trigonal Ni$_{2}$CuAl [P3m1, No. 156]; r²SCAN; formation energy: -0.33 eV/atom; vs measured: Ni2CuAl (alloy, Pm-3m): formation enthalpy = -0.4032 eV/atom (high-temperature direct reaction calorimetry)
In2SeS [P-6m2]; r²SCAN+D4 (remark: doubtful: it includes the strain energy of another functional's geometry); formation energy: -0.70 eV/atom
monoclinic Pt$_{2}$Ni$_{2}$GeSi$_{3}$ [Pm, No. 6]; GGA-PBE (remark: doubtful: it includes the strain energy of another functional's geometry); formation energy: -0.52 eV/atom
rhombohedral cadmium metasilicate [R32, No. 155]; GGA-PBEsol; formation energy: -1.92 eV/atom; vs measured: CdSiO3 (monoclinic, P21/c): formation enthalpy = -1189 kJ/mol, or -2.465 eV/atom (298 K)